{"compound": "KV2S2O", "space_group": "P4/mmm", "system": "+1.6% biaxial strain in the (001) plane", "method": "HSE06", "atomic volume [Å3/atom]": 18.8}
{"compound": "Cl2 F12 K1 Rb1", "space_group": "No. 148", "system": "(11-20) in-plane biaxial strain of +1%", "method": "HSE06", "atomic volume [Å3/atom]": 15.8}
{"compound": "As2 Ba1 Mn2", "space_group": "No. 139", "system": "(100) in-plane biaxial strain of +2%", "method": "MACE-MPA-0 (machine-learned potential)", "atomic volume [Å3/atom]": 21.1}
{"compound": "C1 Cl2 F3 I1", "space_group": "No. 64", "method": "HSE06+D3", "atomic volume [Å3/atom]": 22.2}
{"compound": "LuPo", "space_group": "Fm-3m", "method": "optB88-vdW", "atomic volume [Å3/atom]": 30.2, "experiment": "volume = 29.20 Å³/atom (diffraction)"}
{"compound": "CsNaTlBi", "space_group": "R3m", "method": "LDA", "atomic volume [Å3/atom]": 37.0}
{"compound": "CsAsF4", "space_group": "C2", "method": "PBEsol", "atomic volume [Å3/atom]": 21.1, "experiment": "CsAsF4 (P21): volume = 21.10 Å³/atom (diffraction)"}
{"compound": "Al12 Ni1 Pt1", "space_group": "No. 2", "method": "PBEsol", "atomic volume [Å3/atom]": 15.2}
{"compound": "Lu1 Na1 O2", "space_group": "No. 141", "method": "PBEsol", "atomic volume [Å3/atom]": 12.7}
{"compound": "Al3Ga", "space_group": "Pm-3m", "method": "MACE-MPA-0 (machine-learned potential)", "atomic volume [Å3/atom]": 16.7}
{"compound": "O7 Pb1 Ti3", "space_group": "No. 11", "system": "[010] axis strained uniaxially by +3%", "method": "GFN1-xTB (tight binding)", "atomic volume [Å3/atom]": 10.8}
{"compound": "Au1 Pd3", "space_group": "No. 65", "method": "OFR2", "atomic volume [Å3/atom]": 15.2}
{"compound": "Sb1 Sc2", "space_group": "No. 129", "method": "OFR2", "atomic volume [Å3/atom]": 22.7, "experiment": "volume = 23.09 Å³/atom (293 K, diffraction)"}
{"compound": "cubic perovskite LaTiO3", "system": "pressure: 8 GPa", "method": "PET-MAD-S 1.6 (machine-learned potential)", "atomic volume [Å3/atom]": 11.6, "experiment": "LaTiO3 (Pm-3m) at ambient pressure: volume = 12.05 Å³/atom (diffraction)"}
{"compound": "pyrite-type PtO2", "system": "(111) in-plane biaxial strain of -2.4%", "method": "MACE-MPA-0 (machine-learned potential)", "atomic volume [Å3/atom]": 10.1}
{"compound": "C1 Ge7", "space_group": "No. 215", "method": "GFN1-xTB (tight binding)", "atomic volume [Å3/atom]": 21.3}
{"compound": "C6H3F3", "space_group": "No. 15", "system": "pressure: 3 GPa", "method": "rVV10", "atomic volume [Å3/atom]": 9.2, "experiment": "C6H3F3 (C2/c) at ambient pressure: volume = 11.65 Å³/atom (233 K, diffraction)"}
{"compound": "Ca2LiGe3Al4", "space_group": "P-4m2", "method": "r2SCAN+rVV10", "atomic volume [Å3/atom]": 19.8}
{"compound": "Au3 Ca2 Ga4 Ni1", "space_group": "No. 115", "system": "(100) in-plane biaxial strain of +3.6%", "method": "PBEsol", "atomic volume [Å3/atom]": 19.2}
{"compound": "C1 N1 Nb1 W1", "space_group": "No. 6", "method": "r2SCAN", "atomic volume [Å3/atom]": 12.9}
{"compound": "AlB2-type ScB2", "method": "LDA", "atomic volume [Å3/atom]": 9.5, "experiment": "volume = 10.08 Å³/atom (diffraction)"}
{"compound": "C5H5Cl3Hf", "space_group": "No. 11", "system": "pressure: 1.5 GPa", "method": "HSE06+D3", "atomic volume [Å3/atom]": 13.8}
{"compound": "Co2 Pt5 Zr1", "space_group": "No. 139", "system": "alternating spin-up and spin-down (001) planes", "method": "PBEsol", "atomic volume [Å3/atom]": 14.5}
{"compound": "Hf2 W7", "space_group": "No. 164", "system": "(0001) in-plane biaxial strain of -3%", "method": "PET-OMAD-S (machine-learned potential)", "atomic volume [Å3/atom]": 16.1}